First-principles data

Crystal & Symmetry & Case & Theory & Remark & Effective mass of electrons [m_e] & measured \\
\hline
HfRu$_{2}$TiO$_{8}$ & P4mm, No. 99 & - & mBJ & - & 0.90 & - \\
hexagonal La2O3 & P-3m1 & -1.5% biaxial strain in the (11-20) plane & PBEsol & - & 1.25 & - \\
Li$_{2}$AgF$_{3}$ & P6$_{3}$/mcm, No. 193 & - & WC & - & 0.66 & - \\
Mg$_{3}$Zn$_{2}$O$_{5}$ & I4/mmm, No. 139 & at p = 20 GPa & r²SCAN+rVV10 & - & 0.37 & - \\
In$_{2}$SnO$_{5}$ & Pnma, No. 62 & - & r²SCAN & - & 0.22 & - \\
PbGe3O8 & Cmmm & - & PBEsol & doubtful: the gap is so narrow that the bands may be inverted & 0.14 & - \\
In3P2As & I-4m2 & -0.8% biaxial strain in the (100) plane & r²SCAN & - & 0.05 & - \\
Sn2S3Se & Pm & +1% biaxial strain in the (100) plane & PBE+D3(BJ) & doubtful & 0.35 & - \\
hexagonal zinc(II) sulfide & - & - & PBEsol & doubtful & 0.17 & electron mass = 0.28 m_e (experimental value quoted from Madelung's 1992 compilation) \\
Al$_{2}$InGaO$_{6}$ & P-3m1, No. 164 & uniaxial strain ε = +2.25% along [0001] & LDA & - & 0.29 & - \\
Ga$_{3}$AlN$_{4}$ & P3m1, No. 156 & - & GLLB-SC & - & 0.22 & - \\
GeZrSi$_{2}$O$_{8}$ & I-4m2, No. 119 & - & LDA & - & 0.37 & - \\
cubic perovskite calcium tin oxide & Pm-3m, No. 221 & - & RPBE & - & 0.16 & - \\
gamma-cuprous bromide & - & - & GFN1-xTB (tight binding) & - & 0.32 & electron mass = 0.2 m_e (zincblende) \\
Ba$_{2}$SrSi$_{6}$N$_{2}$O$_{12}$ & P3, No. 143 & - & PBEsol & - & 0.47 & - \\
perovskite potassium nickel trifluoride & - & - & mBJ & - & 2.98 & - \\
AlB2N3 & P63/mmc & at 1.5 GPa & PBE+D3(BJ) & - & 0.62 & - \\
Ga5AlN6 & Cm & +2.4% biaxial strain in the (001) plane & PBE & - & 0.17 & - \\
WMo3S8 & Pmm2 & - & LDA & doubtful & 0.69 & - \\
MgZnSc$_{4}$O$_{8}$ & F-43m, No. 216 & ε = +2.4% along [001], all other strain components zero & r²SCAN & - & 0.58 & - \\
titanium orthosilicate (TiSiO$_{4}$) & Cmmm, No. 65 & - & LDA (VWN) & - & 0.82 & - \\
InAlO$_{3}$ & R3c, No. 161 & - & PBEsol & - & 0.29 & - \\
Tl$_{3}$AsSe$_{2}$S & Cm, No. 8 & uniaxial strain ε = +1.6% along [001] & PBE & - & 0.34 & - \\
RbPbI$_{2}$Br & P4/mmm, No. 123 & - & PBE & - & 0.13 & - \\